Computed values

CrFe5Al2 (space group I4/mmm) by WC => total magnetic moment per atom 0.5 μB per atom
B2 IrAl (space group Pm-3m), pressure: 16 GPa by vdW-DF-cx => volume per atom 13 A^3/atom
PbFI, sheet, -1% uniaxial strain in its plane, at right angles to a shortest lattice vector by DFT (LDA) => CBM depth below vacuum 4.5 eV
U2Co3Si (space group P63/mmc), +1.2% (0001) biaxial strain by DFT (r2SCAN) (remark: doubtful) => volume per atom 14 A^3/atom
Pd2Fe3Co2 (space group Cm), using the Mn2Fe3Co2 cell parameters by DFT (PBEsol) => total magnetic moment per atom 1.5 μB per atom
P4SeO7 (space group P-1), pressure: 2 GPa by TASK (remark: doubtful) => hole conductivity effective mass (directional harmonic mean) 2.285 m_e
V3Se2Te4 (space group P-6m2) by vdW-DF2 => total magnetic moment per atom 0.3 μB per atom
SnSeS (space group P2/m) by DFT (r2SCAN) => density 4.957 g/cm3, mean distance to the closest neighbouring atom 2.460 Å, unit-cell edge length a 4.930 Å, b lattice parameter 4.103 Å, c-axis lattice parameter 7.619 Å, β angle of the conventional unit cell 92.81 deg
InAl5As3P3 (space group P3m1) by DFT (PBEsol) => incompressibility 76 GPa
MnAl6Sn2 (space group P-62m) by MACE-MPA-0 (machine-learned potential) => volume per atom 18 A^3/atom
Ti2RuNiBi2 (space group I-42d) by DFT (r2SCAN) => volume per atom 19 A^3/atom
In2Te3 (diindium tritelluride) (space group Fddd) by PET-OMat-S (machine-learned potential) => volume per atom 34 A^3/atom; vs experimental value: In2Te3 (F-43m): volume = 35.18 Å³/atom (diffraction)